DFT results

DFT-r2SCAN predicts that Zr₄Ti₃VAs₄ [C2/m] has an average volume per atom of 17.4 Å3/atom.

PET-OMAD-S+D3(BJ) (machine-learned potential) predicts that AgHg₂GaTe₄ [I4̄2m] (-1.2% biaxial strain in the (001) plane) has an average volume per atom of 30.8 Å3/atom.

revTPSS gives C54 RuAl₂ (at 8 GPa) an average volume per atom of 13.2 Å3/atom.

HSE06+D3(BJ) predicts that W₂Mo₂S₇Se [P3m1] has an average volume per atom of 17.0 Å3/atom.

N12 predicts that L21 ScAu₂Al has an average volume per atom of 17.4 Å3/atom.

As measured, unstrained NaCdPO4 (Pna21) has a volume of 12.71 Å³/atom (diffraction). DFT (LDA) predicts that sodium cadmium phosphate [I4̄] (+3% biaxial strain in the (100) plane) has an average volume per atom of 15.0 Å3/atom.

DFT-HSE06 gives EuAgSF [P4/nmm] an average volume per atom of 18.9 Å3/atom.

PET-MAD-S 1.6+D3(BJ) (machine-learned potential) predicts that Sc4Se3STe2 [C2] (-1% biaxial strain in the (010) plane) has an average volume per atom of 25.7 Å3/atom.

DFT-PBEsol gives YNiAl₂ [Cmcm] an average volume per atom of 17.4 Å3/atom.

N12 gives Hf₅In [P4/mmm] an average volume per atom of 21.4 Å3/atom.

DFT-PBEsol gives InGaAl₃P₅ [Imm2] (+1% biaxial strain in the (001) plane) an average volume per atom of 21.5 Å3/atom.

DFT-r2SCAN gives Hf₂N₂S [P3̄m1] (at 8 GPa) an average volume per atom of 13.6 Å3/atom.

Experimentally, GaTe (C2/m) has a volume of 29.94 Å³/atom (diffraction). DFT (LDA) predicts that h-gallium telluride has an average volume per atom of 28.4 Å3/atom.

r²SCAN+rVV10 gives V₆AlGe [Pm3̄] an average volume per atom of 13.4 Å3/atom.

MACE-MPA-0 (machine-learned potential) predicts that Y₂ScInO [P4/mmm] has an average volume per atom of 21.0 Å3/atom.

MACE-MPA-0 (machine-learned potential) predicts that RbIrS2 [R-3m] has an average volume per atom of 25.5 Å3/atom.